Simulation summary

Compound & Space group & Case & experimental value & Theory & Volume [Å³ per atom] \\
\hline
PbSiO3 & Pm-3m & +0.8% biaxial strain in the (111) plane & unstrained PbSiO3 (P2/c): volume 14.79 Å³/atom (diffraction) & PET-OMat-S (machine-learned potential) & 10.7 \\